Computed values

Formula & Space group & System & Method & Result & lab value \\
\hline
Br3 Cu4 I1 & Amm2, orthorhombic & - & r2SCAN+rVV10 & E$_{f}$ -0.25 eV per atom & - \\
Ca1 P2 Zn2 & P$\bar{3}$m1, trigonal & - & HSE06 with spin-orbit coupling & minimum direct gap minus fundamental gap from HSE06 with spin-orbit coupling 0.41 eV; decrease in the HSE06 bandgap on including SOC 0.02 eV & - \\
CH$_{3}$PCl$_{3}$ & P1, triclinic & - & r2SCAN+D4 & ρ$_{calc}$ 1.68 g/cm^3 & - \\
Cu2 Mn1 O4 & Pmmn, orthorhombic & - & DFT-r2SCAN & ρ$_{calc}$ 5.53 g/cm^3; E$_{hull}$ (compound itself excluded from the hull) 67 meV per atom; cohesive energy (E$_{coh}$) 4.43 eV per atom & - \\
layered perovskite Sr$_{2}$TiO$_{4}$ & - & - & DD-r2SCANH with spin-orbit coupling & calculated band-gap energy 4.31 eV & band gap 3.46 eV (K2MgF4-type layered perovskite, powder, diffuse reflectance spectroscopy) \\
Cs2 Te5 & Cmcm, orthorhombic & - & r2SCAN+rVV10 & E$_{f}$ -0.69 eV per atom & - \\
NaCaMo2O6 & Pmc21 & - & DFT-r2SCAN & calculated band-gap energy 0.00 eV & - \\
B4 Cr2 Mn1 W1 & Imm2, orthorhombic & - & DFT-PBE & net magnetic moment μ 0.00 μB per atom & - \\
Ag2 Rb1 S4 V1 & I$\bar{4}$2m, tetragonal & - & DFT-r2SCAN & average volume per atom 24.1 A^3/atom & - \\
Fe2MoI6 & P-1 & - & r2SCAN+U+rVV10 & net magnetic moment μ 0.00 μB per atom & - \\
GdRu6As4 & P-6m2 & - & DFT-r2SCAN & average volume per atom 15.4 A^3/atom & - \\
Br2 Ca1 & P$\bar{3}$m1, trigonal & - & r2SCAN+rVV10 & calculated band-gap energy 4.93 eV & - \\
K3 O3 Sb1 & R3m, rhombohedral & - & r2SCAN+rVV10 & E$_{f}$ -1.55 eV per atom & - \\
Mn2In2O7 & Fd-3m & - & r2SCAN+U & net magnetic moment μ 0.55 μB per atom & - \\
TmMg3 & R-3m & - & DFT-PBE & average volume per atom 24.8 A^3/atom & - \\
Be1 F4 Fe2 O4 S1 & Amm2, orthorhombic & start: HSE06 & spin-polarised G0W0 from HSE06 (with PBEsol+U's spin-orbit coupling added) & HSE06+G0W0 band gap with spin-orbit coupling 6.76 eV; conduction-band-edge exchange splitting ΔE$_{ex}$ (G₀W₀/HSE06 + SOC) 0.00 eV; offset of the lowest unoccupied d level above the conduction band edge from HSE06-based G₀W₀ including spin-orbit coupling 0.00 eV & - \\
Li11 N4 & P$\bar{6}$m2, hexagonal & - & DFT-r2SCAN & net magnetic moment μ 0.07 μB per atom & - \\
I1 Mo3 Te3 & R$\bar{3}$, rhombohedral & - & DFT-r2SCAN & E$_{f}$ -0.33 eV per atom & - \\
Ag1 As1 S2 & R$\bar{3}$m, rhombohedral & - & DFT-PBE & net magnetic moment μ 0.00 μB per atom & - \\
F7 K1 Sc2 & Cmmm, orthorhombic & - & DFT-PBE & ρ$_{calc}$ 3.00 g/cm^3; E$_{hull}$ (compound itself excluded from the hull) 10 meV per atom; cohesive energy (E$_{coh}$) 5.47 eV per atom & - \\
Mg3TeS2 & P61 & - & DFT-r2SCAN & ρ$_{calc}$ 2.83 g/cm^3; E$_{hull}$ (compound itself excluded from the hull) 49 meV per atom; cohesive energy (E$_{coh}$) 3.64 eV per atom & - \\
Li1 Ni1 O4 Ru1 & Imma, orthorhombic & - & r2SCAN+U & maximum local moment m$_{max}$ 1.55 μB; volume magnetization μ$_{0M}$ 0.16 T; magnitude of the spin polarisation P at the Fermi energy 100 %; lowest energy among non-FM spin configurations, referenced to FM -116 meV per magnetic atom & - \\
Ni2 S2 Th3 & R$\bar{3}$m, rhombohedral & ISPIN = 1 & DFT-r2SCAN & ρ$_{calc}$ 9.61 g/cm^3; cohesive energy (E$_{coh}$) 6.03 eV per atom; density of states at the Fermi energy 0.945 per eV per atom & - \\
Mn2SeS & Pmc21 & - & r2SCAN+rVV10 & net magnetic moment μ 0.00 μB per atom & - \\